| Crystal | Space group | expt. | Method | Calculated band gap E_g [eV] |
|---|---|---|---|---|
| orthorhombic PtF4 (platinum tetrafluoride) | #43 | - | G0W0 with spin-orbit coupling | 4.06 |
| orthorhombic CsClO2 | #63 | - | r²SCAN+rVV10 | 2.75 |
| KB5C | Pmc21 | - | DFT (r2SCAN) | 1.37 |
| orthorhombic Li7RhPbSi | #38 | - | DFT (r2SCAN) | 0.00 |
| CdGaAlTe4 | I-4 | - | DD-RSH-CAM with spin-orbit coupling | 1.94 |
| orthorhombic TlCaF3 | #62 | - | DD-r²SCANH with spin-orbit coupling | 6.86 |
| tetragonal TaNbO5 | #139 | - | hybrid DFT (HSE06) | 2.65 |
| SrTi2N3 | Immm | - | DFT (r2SCAN) | 0.00 |
| LiB3 | P4/mbm | - | hybrid DFT (HSE06) | 0.41 |
| orthorhombic BaAgCu3S3 | #63 | - | hybrid DFT (HSE06) | 1.50 |
| CuMgF5 | C2/c | - | hybrid DFT (HSE06) | 3.31 |
| monoclinic CrS2 (chromium disulfide) | #12 | - | r²SCAN+rVV10 | 0.48 |
| tetragonal CaTeBrF | #129 | - | r²SCAN+rVV10 | 0.00 |
| LiBeSb | P63mc | - | hybrid DFT (HSE06) | 1.33 |
| triclinic K5(NO2)(OH)4 | #1 | - | DD-r²SCANH | 7.27 |
| rhombohedral RbGeCl3 (rubidium germanium chloride) | #160 | RbGeCl3 (P21/m): optical gap 3.9 eV (powder, UV-visible absorption edge) | GW (G0W0@r²SCAN) | 2.98 |